At the MACE-MPA-0 (machine-learned potential) level, Ag7Si (#225) shows a polycrystalline longitudinal sound velocity of 3.481 km/s, a v_t (polycrystal) of 1.571 km/s and an elastic Debye temperature θ_D of 202.8 K.
According to DFT (r2SCAN), NiHfSrAs2 (#119) has an average volume per atom of 21.7 Å^3/atom.
According to DFT (r2SCAN), akimotoite (magnesium metasilicate) (#148) has a lowest ω_opt(Γ) (< 0 if imaginary) of 289.6 cm⁻¹.
At the r²SCAN+rVV10 level, InScK2Cl6 (#148) (remark: doubtful) shows an electron effective mass of 1.63 mₑ.
According to DFT (LDA), AlAgSr2 (#225) has an average volume per atom of 27.8 Å^3/atom.
At the PET-OMat-S (machine-learned potential) level, Sc2Ga3N5 (Imm2) shows an E_form of -0.93 eV per atom.
According to AM05, ScGa2Al2N5 (R3m) has an electron effective mass of 0.24 mₑ.
According to r²SCAN0, KNaO (P4/nmm) has a calculated band-gap energy of 4.93 eV.
At the optB88-vdW level, NaBaSF (P4/nmm) shows a hole effective mass (harmonic mean over directions) of 1.214 mₑ.
According to DFT (r2SCAN), molybdenum diarsenide (#12) has a minimum distance from As to its nearest neighbors of 2.439 Å and a maximum first-shell bond length around arsenic of 2.947 Å.
According to DFT (r2SCAN), ordered AlP0.8Sb0.2 (#160) (biaxially strained by +1% in the (0001) plane) has a lowest ω_opt(Γ) (< 0 if imaginary) of 54.19 cm⁻¹, an orientation-averaged phonon thermal conductivity at 300 K of 35.71 W/(m K), a κ_lat ⊥ c at 300 K of 47.43 W/(m K) and a mean κ_lat of the monoisotopic crystal at T = 300 K of 36.01 W/(m K).
According to PET-OMat-S (machine-learned potential), hexagonal nickel antimonide has an average volume per atom of 17.5 Å^3/atom. In experiments on NiSb (P63/mmc), the volume is 17.28 Å³/atom (diffraction).
According to DFT (r2SCAN), tungsten dinitride (#187) (biaxially strained by -1.2% in the (10-10) plane) has a calculated band-gap energy of 1.29 eV.
According to hybrid DFT (HSE06), Tl2HgClF (#119) has a calculated band-gap energy of 2.42 eV.
According to AM05, In6PSb5 (C222) (remark: doubtful: it includes the strain energy of another functional's geometry) has an E_form of -0.10 eV per atom.
At the DFT (r2SCAN) level, GaInNa2S4 (#82) shows a lowest ω_opt(Γ) (< 0 if imaginary) of 89.84 cm⁻¹.
According to DFT (r2SCAN), In4YLa3O12 (#6) has an average volume per atom of 13.8 Å^3/atom.
According to DFT (PBEsol), tetragonal strontium hafnate (#140) (biaxially strained by +1.5% in the (110) plane) (remark: doubtful: two programs disagree under PBEsol) has a static dielectric constant κ of 44.5. In experiments on unstrained SrHfO3 (Pnma), the static permittivity is 31 (ceramic, at 1 MHz).
At the r²SCAN+SOC level, Au2RhBa (#166) shows a density of states N(E) averaged over approximately E_F ± 0.2 eV of 0.616 states/eV per atom and an average Fermi velocity of 4.642 10⁵ m/s.
At the hybrid DFT (HSE06) level, Ag3Sb11 (#8) shows an average volume per atom of 33.9 Å^3/atom.
At the hybrid DFT (HSE06) level, AgCuGeS2Te (#1) (remark: doubtful: it includes the strain energy of another functional's geometry) shows a mixing energy relative to Ag2GeS2Te and Cu2GeS2Te in the Imm2 structure of -0.923 meV atom⁻¹.
At the revTPSS level, InAg2BSe4 (#82) (remark: doubtful: it includes the strain energy of another functional's geometry) shows an E_form of -0.16 eV per atom.
At the HISS level, RhZr2Mg (#99) (under 1.5 GPa) shows a density of states N(E) averaged over approximately E_F ± 0.2 eV of 0.373 states/eV per atom and an average Fermi velocity of 4.838 10⁵ m/s.
At the DFT (LDA) level, Cu2SiS2Te (#44) shows an average volume per atom of 19.1 Å^3/atom.
According to SevenNet-0 (machine-learned potential), SnPt5Si (#123) has an average volume per atom of 16.4 Å^3/atom.
At the hybrid DFT (HSE06) level, AuRhPt2Ba2B4 (#21) shows a lowest ω_opt(Γ) (< 0 if imaginary) of 48.23 cm⁻¹.
According to MS-B86bl, Al6N2P2SbAs (#1) (remark: doubtful: it includes the strain energy of another functional's geometry) has an E_form of -0.54 eV per atom.
At the DFT (r2SCAN) level, CdZnAg2Au4 (#139) (uniaxially strained by +3% along [110], zero transverse strain) shows a mean NN distance of 2.877 Å, a minimum distance from Zn to its nearest neighbors of 2.856 Å and a maximum first-shell bond length around zinc of 3.058 Å.
At the PET-OMat-S (machine-learned potential) level, PdPt7 (#225) shows a lowest ω_opt(Γ) (< 0 if imaginary) of 82.40 cm⁻¹.
At the HISS level, WTa5 (#123) shows an average volume per atom of 17.7 Å^3/atom.
At the DFT (r2SCAN) level, Y2Cu3Zn (R-3m) shows an average volume per atom of 17.3 Å^3/atom.
According to r²SCAN-L, TiMoN2 (P-6) has an average volume per atom of 10.5 Å^3/atom.